Simulation summary

triclinic Cs<sub>2</sub>Au<sub>2</sub>HfSe<sub>3</sub>S (P1) / DFT-PBEsol / G<sub>VRH</sub>: 16.24 GPa / aggregate Young's modulus Y (VRH): 41.05 GPa / Hill-averaged Poisson ratio: 0.264 / longitudinal wave velocity of the polycrystalline aggregate: 2.683 km/s / polycrystalline transverse sound velocity: 1.520 km/s
hexagonal ordered Ta<sub>0.5</sub>Nb<sub>0.5</sub>C (P-6m2) / rMS-RPBEl / E<sub>form</sub>: -0.42 eV per atom
tetragonal YNbO<sub>4</sub>, (001)-plane biaxial strain: +2.4% / DFT-PBEsol / average volume per atom: 12.5 Å³/atom; vs experimental value: unstrained YNbO4 (C2/c): volume 12.22 Å³/atom (diffraction)
hcp Ru (P6<sub>3</sub>/mmc), +1% [1-100] uniaxial strain / DFT-r2SCAN (remark: doubtful: the k-mesh, or the interpolation on it, may be too coarse) / min. optical phonon freq. at Γ (imag. as negative): 195.3 cm⁻¹
orthorhombic Sc<sub>2</sub>Se<sub>3</sub> (Pnma) / r2SCAN+rVV10 / min. optical phonon freq. at Γ (imag. as negative): 60.34 cm⁻¹
cubic ordered Ti<sub>0.5</sub>Zr<sub>0.5</sub>Zn (Fm-3m) / DFT-HSE06 (remark: without LO-TO splitting) / highest Γ-point phonon frequency: 230 cm⁻¹
orthorhombic TaNb<sub>2</sub>Ge<sub>6</sub> (C222) / r2SCAN+SOC / electronic density of states near the Fermi level (within about 0.2 eV): 0.365 states/eV per atom
CrB (Cmcm), +2.4% shear strain between [100] and [010] / DFT-HSE06 (remark: without LO-TO splitting) / highest Γ-point phonon frequency: 844 cm⁻¹